{"formula": "monoclinic Ge3Si5Sn4", "sg": "Cm", "xc": "GFN1-xTB (tight binding)", "remark": "without LO-TO splitting", "top optical phonon [cm⁻¹]": 505}
{"formula": "monoclinic MoTe4Ti", "sg": "P21/m", "case": "under biaxial strain of +3% in the (001) plane", "xc": "LDA", "volume [Å³ per atom]": 25.8}
{"formula": "hexagonal BGaNP", "sg": "P-6m2", "xc": "LDA", "lowest optical phonon at the zone centre (negative if imaginary) [cm⁻¹]": 38.65}
{"formula": "zinc-blende CdTe", "sg": "F-43m", "lab value": "band gap = 1.43 eV (zincblende, 298 K)", "xc": "GW (G0W0 from PBE)", "calculated smallest direct gap [eV]": 1.187}
{"formula": "tetragonal KNbO3", "sg": "P4mm", "case": "under biaxial strain of -1.6% in the (001) plane", "lab value": "unstrained KNbO3 (P4mm): volume = 12.98 Å³/atom (diffraction)", "xc": "PBE", "remark": "doubtful", "volume [Å³ per atom]": 13.8}
{"formula": "Sn5C4Ge", "sg": "P3m1", "xc": "LDA", "density of states within about 0.2 eV of the Fermi level [states/eV per atom]": 0.227}
{"formula": "NbRh2", "sg": "P6422", "case": "at 4.5 GPa", "xc": "revTPSS", "density of states within about 0.2 eV of the Fermi level [states/eV per atom]": 0.905}
{"formula": "tetragonal CuO4Sn3", "sg": "P4mm", "case": "under biaxial strain of +2% in the (001) plane", "xc": "LDA", "calculated band gap [eV]": 0.00}
{"formula": "Si3Ge2Sn", "sg": "Imm2", "xc": "PBEsol", "longest distance from Si to its first shell of neighbours [Å]": 2.557}
{"formula": "rhombohedral AlN5Sc4", "sg": "R-3m", "case": "uniaxially strained by -1.5% along [11-20], zero transverse strain", "xc": "PET-OMat-S (machine-learned potential)", "energy relative to the unstrained cell [meV/atom]": 3.095, "uniaxial stress, positive in tension [GPa]": -6.213}
{"formula": "In2GaP3", "sg": "P3m1", "xc": "PET-OMAD-S (machine-learned potential)", "volume [Å³ per atom]": 23.6}
{"formula": "trigonal HgMgO2", "sg": "P3m1", "xc": "PBEsol", "elastic constant C11 [GPa]": 120.0, "elastic constant C12 [GPa]": 91.98, "elastic constant C13 [GPa]": 94.23, "elastic constant C33 [GPa]": 220.2, "elastic constant C44 [GPa]": -0.56}
{"formula": "rhombohedral Bi8Te9", "sg": "R-3m", "case": "under biaxial strain of -2% in the (0001) plane", "lab value": "unstrained Bi8Te9 (R-3m): volume = 34.02 Å³/atom (diffraction)", "xc": "PET-OMAD-S+D3(BJ) (machine-learned potential)", "volume [Å³ per atom]": 31.1}
{"formula": "monoclinic C7Ta4WZr2", "sg": "Cm", "case": "same cell size and shape as Ta4WTi2C7", "xc": "r2SCAN", "density of states within about 0.4 eV of the Fermi level [states/eV per atom]": 0.258}
{"formula": "hexagonal Cl2MoP2Ta", "sg": "P-6m2", "case": "under 2 GPa pressure", "xc": "r²SCAN+rVV10", "density of states within about 0.2 eV of the Fermi level [states/eV per atom]": 0.624}
{"formula": "tetragonal AlMnRu2", "sg": "I4/mmm", "case": "under biaxial strain of -3% in the (001) plane", "xc": "PBEsol", "density of states within about 0.4 eV of the Fermi level [states/eV per atom]": 0.486, "largest spin moment on one atom [μB]": 2.352, "energy relative to the unstrained cell [meV/atom]": 31.38, "mean in-plane stress, positive in tension [GPa]": -12.88}
{"formula": "trigonal As2Ga2InN", "sg": "P3m1", "xc": "PBE", "bulk modulus [GPa]": 65}
{"formula": "cubic K3O12W4", "sg": "Im-3m", "case": "under 16 GPa pressure", "xc": "PBEsol", "volume [Å³ per atom]": 11.6}
{"formula": "trigonal S3Se3Sn2Ti", "sg": "P3m1", "case": "+2.4% biaxial strain in (0001), no Poisson relaxation", "xc": "PBE+D3(BJ)", "mean distance to the nearest neighbour [Å]": 2.602, "shortest distance from S to its first shell of neighbours [Å]": 2.466, "longest distance from S to its first shell of neighbours [Å]": 2.612}
{"formula": "LaFe2Ge2", "sg": "I4/mmm", "xc": "r2SCAN", "volume [Å³ per atom]": 17.1}
{"formula": "rhombohedral GaInN2", "sg": "R3m", "xc": "PET-OMAD-S (machine-learned potential)", "volume [Å³ per atom]": 13.4}
{"formula": "trigonal NiO6Sb2", "sg": "P-31m", "case": "same cell size and shape as NiAs2O6", "xc": "PBEsol", "mean distance to the nearest neighbour [Å]": 1.944, "mean distance from the Sb site to its 6 nearest neighbours [Å]": 1.943}
{"formula": "monoclinic GeN8Si2Sn3", "sg": "Pm", "case": "under biaxial strain of -2.4% in the (001) plane", "xc": "PBE+D3", "mean electron mass [electron masses]": 0.25}
{"formula": "orthorhombic O3PbSn", "sg": "Amm2", "xc": "MACE-MPA-0 (machine-learned potential)", "remark": "without LO-TO splitting", "top optical phonon [cm⁻¹]": 590}